DFT results

CrAsO₄ in I-4 by HSE03 → largest spin moment on one atom 2.401 μB
AgCrZrS₄ in P2/m by r²SCAN → largest spin moment on one atom 3.005 μB
LaCrPb in P6₃/mmc by GGA-PBE → largest spin moment on one atom 3.720 μB
TiV₃O₈ in Pmmm by HSE → largest spin moment on one atom 0.817 μB
Na₂NiCl₄ in I4₁/amd, spins alternating (001) planes by HSE → largest spin moment on one atom 1.603 μB
Rb₄Mn₃ZnF₁₂ in Im-3m by r²SCAN → largest spin moment on one atom 4.620 μB
R-MnO₂, -3% biaxial strain in the (001) plane by PBE+U → largest spin moment on one atom 2.825 μB; vs experiment: unstrained MnO2 (P42/mnm): ordered moment = 2.34 μB (for Mn)
CrTiCN in R3m, -2% biaxial strain in the (0001) plane by optB88-vdW (remark: doubtful) → largest spin moment on one atom 1.268 μB
Ba₂TiRuO₆ in P4/mmm, -0.5% biaxial strain in the (001) plane by DFT-LDA (remark: doubtful) → largest spin moment on one atom 0.000 μB
Na₂NiTiO₄ in P2/m, +0.75% biaxial strain in the (100) plane by GGA-PBE → largest spin moment on one atom 1.553 μB, energy relative to the unstrained cell 0.681 meV/atom, mean in-plane stress, positive in tension 1.698 GPa
Eu₃GaO in Pm-3m, +3% uniaxial strain along [111], other dimensions held by GGA-PBE → largest spin moment on one atom 6.600 μB, energy relative to the unstrained cell 5.317 meV/atom, uniaxial stress, positive in tension 2.464 GPa
LiFePO4 in R-3, +4.5% biaxial strain in the (0001) plane, other dimensions held by GGA-PBE (remark: not the ground state) → largest spin moment on one atom 3.369 μB, energy relative to the unstrained cell 28.21 meV/atom, mean in-plane stress, positive in tension 7.863 GPa; vs experiment: unstrained LiFePO4 (olivine, orthorhombic, Pnma): ordered moment = 4.09 μB (for Fe, quoted from earlier work)
MnFeIn₄O₈ in F-43m, +2% biaxial strain in the (001) plane by AM05 (remark: not the ground state) → largest spin moment on one atom 3.962 μB
ZrV2Cu4Si6 in I4/mmm by GGA-PBE → largest spin moment on one atom 0.000 μB
Mn2Ga2O5 in Ima2 by r²SCAN → largest spin moment on one atom 4.510 μB
α-Cr₂O₃, +2% biaxial strain in the (10-10) plane by r²SCAN+rVV10 → largest spin moment on one atom 2.806 μB; vs experiment: unstrained Cr2O3 (corundum, R-3c): ordered moment = 2.76 μB (for Cr)